Simulation summary

Task: estimate the DD-r2SCANH with spin-orbit coupling result for PbSn2F6 (lead tin fluoride) (P-1).
Answer: computed electronic band gap 5.13 eV

Q: What does HSE06 give for ZnBe2N2 (zinc beryllium nitride) (I-4m2)?
A: The mean atomic volume is 9.2 Å^3/atom.

Measurements on CsMnP (P4/nmm) find an ordered moment of 3.55 μB (powder, for Mn, 5 K, neutron diffraction).
Task: estimate the r2SCAN+rVV10 result for CsMnP (cesium manganese phosphide) (P4/nmm).
Answer: maximum local magnetic moment 3.88 μB, μ_0M 0.00 T and energy gain of the FM state over the most stable alternative spin configuration -465 meV per magnetic atom

Q: What does r2SCAN give for La8TiP (lanthanum titanium phosphide) (C2)?
A: The crystallographic density D_x is 6.06 g cm⁻³, the cohesive energy per atom is 4.11 eV per atom and the electronic density of states at the Fermi level N(E_F) is 1.06 per eV per atom.

Measurements on CdSiP2 (I-42d) find a density of 4 g/cm³ (chalcopyrite).
Task: estimate the r2SCAN+rVV10 result for cadmium silicon diphosphide chalcopyrite.
Answer: crystallographic density D_x 3.99 g cm⁻³, energy above the lowest-energy combination of other phases -121 meV atom⁻¹ and cohesive energy per atom 3.59 eV per atom

Task: estimate the HSE06 result for KVMoO6 (potassium vanadium molybdenum oxide) (Cm).
Answer: computed electronic band gap 4.20 eV

Task: estimate the r2SCAN result for intermetallic Na2LiPt3 (P63/mmc).
Answer: net magnetization 0.00 μB per atom

Task: estimate the PBE result for intermetallic Gd3Ni3Bi4 (I-43d).
Answer: net magnetization 0.70 μB per atom

Task: estimate the r2SCAN+U fit to orders, mean field result for cubic cobaltous oxide (Fm-3m) (transition: Néel).
Answer: mean-field Néel temperature T_N from energy mapping 351 K

Task: estimate the an optimally tuned hybrid with spin-orbit coupling result for ordered Cs0.4Rb0.4K0.2F (P42/m).
Answer: computed electronic band gap 10.12 eV

Q: What does PBE give for HoAuSi (holmium gold silicide) (P63mc)?
A: The ΔH_f is -0.82 eV per atom.

Q: What does r2SCAN give for SnF3 (tin fluoride) (Fm-3m)?
A: The ΔH_f is -2.57 eV per atom.